Simulation summary

| crystal | space group | system | experimental value | method | volume [Å³/atom] |
|---|---|---|---|---|---|
| Bi1 Ca2 Li1 O1 | No. 123 | - | - | r2SCAN | 20 |
| Ag2 Hg1 Pb1 S2 Te2 | No. 42 | - | - | r2SCAN | 30 |
| Z-phase TaCrN | - | - | - | SCAN | 11 |
| Ge1 Mg1 Pd1 Pt1 | No. 47 | - | - | MACE-MPA-0 (machine-learned potential) | 16 |
| Nb4 S3 Se1 Ti4 | No. 107 | - | - | r2SCAN+D3(BJ) | 17 |
| Ir2 Mg1 Ta1 | No. 123 | - | - | LDA | 15 |
| Ga3AlSbAs3 | P3m1 | - | - | r2SCANh | 24 |
| Br5 Cs2 Hf1 I1 | No. 107 | - | - | PET-OMat-S (machine-learned potential) | 41 |
| Co4 Mo1 Ti5 | No. 123 | +1.5% (110) biaxial strain | - | r2SCAN | 14 |
| Ag1 As1 Lu2 Se2 | No. 119 | - | - | PET-OMAD-S (machine-learned potential) | 29 |
| Hf1 N1 Nb2 | No. 129 | +3% (001) biaxial strain | - | HSE06 | 15 |
| Al1 Ni2 Ta1 | No. 225 | +0.5% (001) biaxial strain | - | EAM (force field) | 14 |
| F6 Mn1 Rb2 V1 | No. 225 | - | - | SCAN | 15 |
| Br4 In1 K1 Tl2 | No. 10 | - | - | r2SCAN | 37 |
| Hf2 Ru3 Sn1 | No. 164 | - | - | PET-OMat-S (machine-learned potential) | 17 |
| Al1 Ca1 Mg1 Zn1 | No. 216 | pressurized to 6 GPa | - | PBEsol | 19 |
| Au1 In1 Pt1 | No. 74 | - | - | r2SCAN | 21 |
| Li1 Na1 Ra1 Se4 Sn1 | No. 82 | - | - | PBEsol | 28 |
| Cd3 S2 Te1 | No. 36 | - | - | PBEsol | 27 |
| Al1 As2 Ga1 In2 P2 | No. 8 | - | - | r2SCAN | 24 |
| ZnSiO3 ilmenite | - | - | ZnSiO3 (C2/c): volume = 11.05 Å³/atom (diffraction) | rev-vdW-DF2 | 9 |
| Al1 Au1 Li1 Y1 | No. 216 | - | - | LDA | 18 |
| Ge1 Si1 Sn2 | No. 25 | -2.25% [010] uniaxial strain | - | PBEsol | 27 |
| Au2 Na4 P1 Sb1 | No. 38 | - | - | PET-OMat-S (machine-learned potential) | 24 |